When TaCo<sub>5</sub> (space group P-62m, no. 189) (same cell size and shape as TaCu<sub>5</sub>) is calculated with r2SCAN, the nearest-neighbor distance averaged over all atoms is 2.543 angstrom and the ⟨d⟩ from the Co site to its 12 NNs is 2.610 angstrom.
When Bi2O2Se (space group I4/mmm) (-2.4% uniaxial strain along [100]) is calculated with PBEsol, the electron band mass is 0.16 m_e. Experimentally, unstrained Bi2O2Se (I4/mmm) has an electron mass of 0.37 m_e (along c).
We ran rSCAN on MgPbBi<sub>2</sub> (space group P4/mmm, no. 123) and found that its DOS near E<sub>F</sub> (about ±0.2 eV) is 0.446 states/eV per atom and its average Fermi velocity is 9.039 10⁵ m/s.
We ran HSE06 on YCuSi (space group P4/nmm, no. 129) (1.5 GPa) and found that its DOS near E<sub>F</sub> (about ±0.2 eV) is 0.248 states/eV per atom.
We ran rVV10 on C6Cl4O2 (space group P21/c) (+3% biaxial strain in the (001) plane) and found that its strain-induced change in total energy is 1.356 meV/atom and its average in-plane stress (tensile positive) is 0.407 GPa.
When Cu<sub>2</sub>SiSe<sub>3</sub> (space group Cm, no. 8) is calculated with optB86b-vdW, the DOS near E<sub>F</sub> (about ±0.4 eV) is 0.160 states/eV per atom.
When Ta<sub>7</sub>Co (space group I4/mmm, no. 139) is calculated with PBEsol, the bulk modulus B is 212 GPa.
When LiAg<sub>2</sub>TaSe<sub>4</sub> (space group P-42m, no. 111) is calculated with r2SCAN, the V/N is 30.3 Å^3/atom.